{"formula": "1T-NbSe₂", "case": "nickel at the niobium position (Ni_Nb), 1 in 9", "xc": "r2SCAN+rVV10", "electronic density of states near the Fermi level (within about 0.4 eV) [states/eV per atom]": 0.503}
{"formula": "monoclinic Bi₂BrS₄Sc", "sg": "C2/m, no. 12", "case": "neutral sulfur antisite on the bromine site (S_Br), 48-atom cell", "xc": "r2SCAN meta-GGA", "net spin magnetic moment per cell [Bohr magnetons]": 1}
{"formula": "tetragonal Co₂Y₂Zn", "sg": "P4/mbm, no. 127", "case": "lithium at the zinc position (Li_Zn), 1 in 6", "xc": "DFT (PBEsol)", "remark": "doubtful: the cells may be in different spin or electronic states, so their differences needn't come from the stated change", "energy of substitution [eV]": 0.73}
{"formula": "tetragonal GaIr₄TiZn₂", "sg": "P4/mmm, no. 123", "case": "hafnium at the titanium position (Hf_Ti), 1 in 4", "xc": "r2SCAN meta-GGA", "length of lattice vector a [Å]": 4.283, "lattice constant c [Å]": 6.100, "average distance from the dopant site to its 8 nearest neighbors [Å]": 2.693, "relative change in volume per atom [%]": 1.222}
{"formula": "rhombohedral Mg₃Pd₄Sb", "sg": "R-3m, no. 166", "case": "neutral magnesium vacancy defect (Vac_Mg) (14-fold site), 32-atom cell", "xc": "DFT (PBEsol)", "electronic density of states near the Fermi level (within about 0.4 eV) [states/eV per atom]": 0.364}
{"formula": "tetragonal Pd₁₄ScZn", "sg": "P4/mmm, no. 123", "case": "neutral palladium vacancy defect (Vac_Pd) (site 4 of 5), 32-atom cell", "xc": "DFT (PBEsol)", "electronic density of states near the Fermi level (within about 0.4 eV) [states/eV per atom]": 1.089}
{"formula": "tetragonal Ga₂IrLaPd(100)", "sg": "P4/nmm, no. 129", "case": "8.5 Å film", "xc": "r2SCAN meta-GGA", "electronic density of states near the Fermi level (within about 0.2 eV) [states/eV per atom]": 0.576}
{"formula": "TiVO4", "sg": "Pmc21", "case": "(110) surface, 10.4 Å film", "xc": "DFT (PBEsol)", "magnetic moment per atom [μB per atom]": 0.17}
{"formula": "ZrAu2Ga", "sg": "Fm-3m", "case": "(110) surface, 7.0 Å film", "xc": "r2SCAN+SOC", "surface energy [J m-2]": 1.22}
{"formula": "RhSb", "case": "(001) film, about 10 Å thick, with Ge for the outermost Sb", "xc": "HISS", "remark": "doubtful", "electronic density of states near the Fermi level (within about 0.2 eV) [states/eV per atom]": 0.329}
{"formula": "tetragonal ordered Sr₀.₅Ca₀.₅O", "sg": "P4/mmm, no. 123", "xc": "rigid-ion Morse (force field)", "V/N [Å^3/atom]": 15.3}
{"formula": "trigonal HfS₂SnTe₂", "sg": "P3m1, no. 156", "case": "neutral tellurium antisite on the sulfur site (Te_S) (site 1 of 4), 36-atom cell", "xc": "r2SCAN+D3(BJ)", "electronic density of states near the Fermi level (within about 0.4 eV) [states/eV per atom]": 0.300}
{"formula": "AuAgCu2", "sg": "Pmmm", "case": "neutral Cu vacancy, 32-atom cell, from the pure elements", "xc": "optPBE-vdW", "remark": "doubtful: it includes the strain energy of another functional's geometry", "ΔEf [eV]": 0.23}
{"formula": "monoclinic Ga₂InTe₃", "sg": "Cm, no. 8", "xc": "PBEsol+D3", "electron effective mass [mₑ]": 0.15}
{"formula": "Ba2Ag4BiAs3", "sg": "P-4m2", "case": "neutral Ag-on-As antisite (4-fold site), 30-atom cell", "xc": "r2SCAN meta-GGA", "electronic density of states near the Fermi level (within about 0.4 eV) [states/eV per atom]": 0.278}
{"formula": "β-BiNbO₄", "case": "ruthenium at the niobium position (Ru_Nb) (site 1 of 2), 1 in 4", "xc": "HSE06 hybrid DFT", "calculated max. energy gap near EF [eV]": 1.990, "calculated energy gap between occupied and unoccupied states [eV]": 1.990, "net spin magnetic moment per cell [Bohr magnetons]": 3, "highest spin moment of any atom [Bohr magnetons]": 1.623, "experimental value": "undoped BiNbO4 (P-1): band gap = 3.36 eV (powder, diffuse reflectance)"}
{"formula": "trigonal CrSe₄Te₂W₂", "sg": "P3m1, no. 156", "case": "neutral chromium vacancy defect (Vac_Cr), 36-atom cell", "xc": "mBEEF", "remark": "doubtful: the moment doesn't fit the electron count, so bands are partly filled on this k-mesh", "net spin magnetic moment per cell [Bohr magnetons]": 7.366, "highest spin moment of any atom [Bohr magnetons]": 2.978}
{"formula": "monoclinic AgAuCaGeS₄", "sg": "C2, no. 5", "xc": "HSE06 hybrid DFT", "calculated energy gap [eV]": 1.63}
{"formula": "orthorhombic CuNaTe₃Zr", "sg": "Pnma, no. 62", "xc": "r2SCAN meta-GGA", "V/N [Å^3/atom]": 27.8}
{"formula": "monoclinic Ag₂Si₄Y₃", "sg": "C2/m, no. 12", "case": "neutral silver vacancy defect (Vac_Ag), 27-atom cell", "xc": "r2SCAN meta-GGA", "average outward movement of the atoms coordinating the defect site [Å]": -0.119, "largest host-atom relaxation distance [Å]": 0.134}
{"formula": "chalcopyrite CuGaTe₂", "case": "ruthenium at the copper position (Ru_Cu), 1 in 10", "xc": "r2SCAN meta-GGA", "length of lattice vector a [Å]": 6.043, "lattice constant c [Å]": 12.05, "average distance from the dopant site to its 4 nearest neighbors [Å]": 2.626, "relative change in volume per atom [%]": 0.601}
{"formula": "tetragonal CoIrMn₄Si₂", "sg": "P-4m2, no. 115", "case": "rhodium at the iridium position (Rh_Ir), 1 in 4", "xc": "DFT (PBEsol)", "electronic density of states near the Fermi level (within about 0.4 eV) [states/eV per atom]": 0.649, "near-EF spin polarization [%]": 73.67, "net spin magnetic moment per cell [Bohr magnetons]": 24, "highest spin moment of any atom [Bohr magnetons]": 2.651}
{"formula": "trigonal CrCs₂H₆Mg", "sg": "P-3m1, no. 164", "xc": "r2SCAN meta-GGA", "length of lattice vector a [Å]": 6.356, "lattice constant c [Å]": 5.008}
{"formula": "rhombohedral HLaO(11-20)", "sg": "R-3m, no. 166", "case": "10.0 Å film", "xc": "HISS", "calculated energy gap [eV]": 3.97}